SevenNet-0+D3(BJ) (machine-learned potential) predicts that Al3Ga5C2O8 in P1 has a bulk modulus B_0 of 116 GPa.

DFT-LDA gives CaBiF5 in C2/c a calculated bandgap of 4.5 eV.

HISS predicts that AgGaIn2 in Cm (in the unit cell of AgIn2Sn) has an electronic density of states near the Fermi level (within about 0.2 eV) of 0.382 states/eV per atom and an average electron speed at the Fermi level of 10.16 10⁵ m/s.

hybrid DFT (HSE06) gives Pb2SnGeP4 in I-4 (on the lattice of Cd2SnGeP4) a calculated bandgap of 0.0 eV.

DFT (r2SCAN) gives Ge2PtZr in P4/nmm a formation enthalpy of -0.7 eV atom⁻¹.

BEEF-vdW predicts that SnBeSeTe in P63mc has a wavenumber of the lowest-lying optical phonon at the Brillouin zone centre (negative if imaginary) of 10.14 cm^-1.

DFT (r2SCAN) gives Au2HgScSi2 in P-6m2 (+1.5% biaxial strain parallel to (0001)) a perpendicular strain ε_⊥ along the (0001) normal of -1.480 %.

DFT (r2SCAN) predicts that RbCdP in P-6m2 (on the lattice of CsCdP) has a calculated direct band gap of 0.361 eV.

DFT-LDA predicts that A-type O3Y2 has a volume of 13 A^3/atom. In the lab, O3Y2 (Ia-3) shows a volume of 14.81 Å³/atom (diffraction).

DFT (PBEsol) predicts that Cd2S3TeZn2 in P3m1 has a wavenumber of the lowest-lying optical phonon at the Brillouin zone centre (negative if imaginary) of 26.29 cm^-1.

PET-OMAD-S (machine-learned potential) predicts that Ca2SnTe3 in Immm has a volume of 31 A^3/atom.

MACE-MPA-0 (machine-learned potential) gives Ca3P4Zn2 in C2/m a formation enthalpy of -0.9 eV atom⁻¹.

PET-OMat-S (machine-learned potential) predicts that Ru2CoAl3 in P4/mmm has a volume of 13 A^3/atom.

SG4 gives MgHgS2 in C2/m (on the lattice of MgHgSe2) a calculated bandgap of 1.4 eV.

DFT (PBEsol) predicts that AlLi2Se4Tl in I-4 (under biaxial strain of -3% in the (001) plane, other dimensions fixed) (remark: without LO-TO splitting) has a highest phonon wavenumber at q = 0 (without LO–TO splitting) of 423 cm^-1.

DFT (r2SCAN) predicts that RuPSe in P21/c (+2.25% biaxial strain in the (001) plane) has a first-shell P bond distance (max.) of 2.445 Å and a perpendicular strain ε_⊥ along the (001) normal of -0.889 %.

DFT (PBEsol) gives LiRuBr4 in I-4 an effective mass of electrons of 2.57 m_0.

DFT (PBEsol) gives HP-Bi2O3 in P31c (+1.6% biaxial strain parallel to (10-10)) a calculated direct band gap of 1.542 eV. In the lab, unstrained Bi2O3 (β, tetragonal, P-421c) shows a band gap of 2.58 eV.

DFT-LDA predicts that CdInLiSe3 in Cm (+2.4% biaxial strain parallel to (001)) has a volume of 26 A^3/atom.

DFT (r2SCAN) gives AsInNi in P4/nmm a theoretical density of 7.870 g/cc, an average nearest-neighbor distance ⟨d_NN⟩ of 2.588 Å, an a of 4.243 Å, a lattice constant c of 5.824 Å and an average nearest-neighbor distance at the 10-coordinate In site of 2.890 Å.

hybrid DFT (HSE06) gives Ag2AsGaO4 in P-3m1 (in the unit cell of Ag2InGaO4) a calculated direct band gap of 2.503 eV.

SCAN gives tetragonal AgInS2 (ε_[100] = +1%, uniaxial) a calculated direct band gap of 0.778 eV. As measured, unstrained AgInS2 (chalcopyrite, I-42d) has a band gap of 1.9 eV (direct, at unspecified low temperature, electroreflectance).

DFT-LDA predicts that Li2LaAlO4 in I-42m (+1.6% biaxial strain in the (110) plane) has a calculated direct band gap of 4.821 eV.

DFT (r2SCAN) predicts that CoNiO3 in R-3 has a theoretical density of 6.300 g/cc, an average nearest-neighbor distance ⟨d_NN⟩ of 1.881 Å, an a of 4.803 Å, a lattice constant c of 13.11 Å and an average nearest-neighbor distance at the 6-coordinate Co site of 1.882 Å.

hybrid DFT (HSE06) gives ScMn2Si2 in I4/mmm (remark: doubtful) a volume of 17 A^3/atom.

PET-OMat-S (machine-learned potential) gives AgPdY2 in P4/mmm (+2% biaxial strain parallel to (110)) an energy relative to the unstrained structure of 6.115 meV atom⁻¹ and a ⟨σ_∥⟩ (tension positive) of 2.009 GPa.

PET-OMat-S (machine-learned potential) predicts that AuInSn in F-43m has a G_VRH of 14.89 GPa, a Hill Young's modulus E_H of 40.70 GPa, an elastic stiffness c11 of 70.51 GPa, an elastic stiffness c12 of 40.80 GPa, an elastic stiffness c44 of 14.92 GPa and an isotropic Poisson ratio (VRH) of 0.366.

HSEsol predicts that Hf2Si in I4/mcm (+2.4% biaxial strain parallel to (001)) has an energy relative to the unstrained structure of 20.34 meV atom⁻¹ and a ⟨σ_∥⟩ (tension positive) of 7.258 GPa.

hybrid DFT (HSE06) predicts that CaO8TeZr2 in Cmmm (-3% biaxial strain parallel to (001)) has a wavenumber of the lowest-lying optical phonon at the Brillouin zone centre (negative if imaginary) of 53.76 cm^-1.

HISS predicts that RhSi2V5 in P-4m2 (in the unit cell of V5RhGa2) has an electronic density of states near the Fermi level (within about 0.2 eV) of 0.517 states/eV per atom.

DFT (PBEsol) predicts that ordered Hf0.25Zr0.75C in Pm-3m has a dimensionless electron–phonon coupling λ_el-ph of 0.175 and an electron mean free path (EMFP) at 300 K of 21.05 nm.

PBEsol+SOC predicts that AgCoTi4 in P4/mmm has a total magnetic moment per atom of 0.1 μ_B/atom.